DFT results

compound & space group & system & measured & functional & remark & result \\
\hline
strontium calcium fluoride (SrCa$_2$F$_6$) & #164 & - & - & DFT (PBEsol) & without LO-TO splitting & ω$_{max}$(Γ) 392 cm-1 \\
chalcopyrite GaCuSe$_2$ & #122 & uniaxial strain ∥ [110]: +1% & - & revPBE+D3(BJ) & - & energy difference ΔE with respect to the unstrained lattice 0.444 meV/atom; σ (uniaxial, tension positive) 0.805 GPa \\
MoWS$_3$Se & #156 & uniaxial strain ∥ [0001]: -1.5% & - & PBE+D3(BJ) & without LO-TO splitting & ω$_{max}$(Γ) 462 cm-1 \\
KLaRuO4 & I4mm & - & - & SevenNet-0 (machine-learned potential) & doubtful: the cell is unstable against strain in DFT & c$_{44}$ 24.79 GPa \\
ordered Sn$_{0.5}$Ge$_{0.5}$N & #46 & (001)-plane biaxial strain: +1.5% & - & DFT (PBEsol) & - & first-shell Sn bond distance (max.) 2.264 Å; strain component in the direction normal to (001) -0.668 % \\
In7AlN8 & Pm & - & - & PET-OMAD-S (machine-learned potential) & - & volume 14.8 Å3/atom \\
ordered Na$_{0.25}$Li$_{1.75}$O & #215 & - & - & GW (G0W0@PBEsol) & - & calculated energy gap 6.73 eV \\
cobalt palladium nickel silicide (CoPdNiSi$_6$) & #44 & uniaxial strain ∥ [010]: +0.8% & - & DFT (PBEsol) & - & average DOS within approximately ±0.2 eV of the Fermi level 0.177 states/eV per atom; energy difference ΔE with respect to the unstrained lattice 0.251 meV/atom; σ (uniaxial, tension positive) 0.786 GPa \\
ZnMgSSe & #156 & uniaxial strain ∥ [0001]: +0.8% & - & vdW-DF-C09 & - & energy difference ΔE with respect to the unstrained lattice 0.377 meV/atom; σ (uniaxial, tension positive) 0.686 GPa \\
InGaSe3 & R32 & - & - & DFT (PBE) & doubtful & average DOS within approximately ±0.2 eV of the Fermi level 0.035 states/eV per atom \\
strontium titanium tin oxide (Sr$_2$TiSnO$_6$) & #87 & -4.5% biaxial (100) strain at constant perpendicular cell length & - & DFT (PBEsol) & - & calculated direct gap E$_g$,dir 3.670 eV \\
AlB$_7$N$_8$ & #35 & uniaxial strain ∥ [001]: -1% & - & r2SCAN+rVV10 & - & calculated direct gap E$_g$,dir 4.683 eV \\
ordered HgS$_{0.5}$Se$_{0.5}$ & #8 & - & - & MACE-MPA-0 (machine-learned potential) & without LO-TO splitting & ω$_{max}$(Γ) 244 cm-1 \\
manganese platinum sulfide (MnPtS$_4$) & #10 & constrained to the TiPtS$_4$ lattice & - & DFT-LDA & - & maximum spin magnetic moment on a single atom 2.640 Bohr magnetons \\
calcium cobalt zirconium oxide (CaCo$_2$ZrO$_6$) & #155 & under an applied pressure of 1.5 GPa & - & MACE-MPA-0 (machine-learned potential) & - & volume 10.4 Å3/atom \\
Mg$_3$SSe$_2$ & #44 & - & - & DFT-LDA & - & enthalpy of formation -1.26 eV atom⁻¹ \\
zinc-blende InP & F-43m & - & bulk modulus = 71 GPa (from measured elastic constants) & LAK & - & K$_0$ 68 GPa \\
intermetallic Cu$_7$Ga & #10 & - & - & AM05 & - & volume 11.6 Å3/atom \\
VW & Pm-3m & - & - & DFT (PBEsol) & - & density 13.70 g/cm^3; average nearest-neighbor distance ⟨d$_{NN}$⟩ 2.644 Å \\
ordered CdSe$_{0.25}$Te$_{0.75}$ & #156 & - & - & SevenNet-l3i5 (machine-learned potential) & - & lowest optical-branch frequency at the BZ center (negative for an imaginary mode) 23.17 cm-1 \\
ordered Sc$_{0.6}$In$_{0.4}$N & #139 & (001)-plane biaxial strain: +0.5% & - & DFT (PBE) & - & calculated energy gap 0.40 eV \\
ZrW2TiSi4 & Pmm2 & at 4 GPa & - & LAK & - & average DOS within approximately ±0.2 eV of the Fermi level 0.365 states/eV per atom \\
SrLi$_4$Te$_2$Br$_2$ & #123 & - & - & GW (G0W0@PBE) & - & calculated direct gap E$_g$,dir 3.972 eV \\
GaSe & - & sheet, +0.8% biaxial strain in its plane & - & HSE06@PBE & - & calculated energy gap 2.76 eV \\
MgGeO$_2$ & #129 & - & - & DFT-LDA & - & calculated energy gap 1.41 eV \\
tin scandium tantalum oxide (Sn$_2$ScTaO$_6$) & #225 & - & - & DFT (PBEsol) & - & directional harmonic mean hole mass ⟨1/m$_h$*⟩⁻¹ 0.370 m0 \\
Ga5AlP3Sb3 & R3 & - & - & PET-OMat-S (machine-learned potential) & - & c$_{44}$ 23.77 GPa; Poisson's ratio (Voigt–Reuss–Hill average) 0.275; empirical-model Hv 4.469 GPa; polycrystalline longitudinal elastic wave velocity v$_l$ 4.579 km/s; transverse wave speed c$_T$ in a polycrystalline solid 2.553 km/s; Debye characteristic temperature from elastic data 287.9 K \\
Ruddlesden-Popper TiSr$_2$O$_4$ & #139 & - & - & DFT (PBEsol) & - & calculated direct gap E$_g$,dir 2.142 eV \\
intermetallic LiFe$_2$Tl & #194 & - & - & DFT (PBE) & - & net spin moment 1.18 μB per atom \\
vanadium fluoride (VF$_2$) & #136 & (001)-plane biaxial strain: +1% & unstrained VF2 (P42/mnm): volume = 12.44 Å³/atom (diffraction) & WC & - & volume 12.3 Å3/atom \\
InGa5PAs5 & Cm & - & - & GFN1-xTB (tight binding) & - & K$_0$ 61 GPa \\
ordered Al$_{0.5}$Ga$_{0.5}$Sb & #156 & - & - & DFT (PBEsol) & - & unit-cell parameter a 4.329 Å; cell length c 7.131 Å; density 4.881 g/cm^3; average nearest-neighbor distance ⟨d$_{NN}$⟩ 2.655 Å \\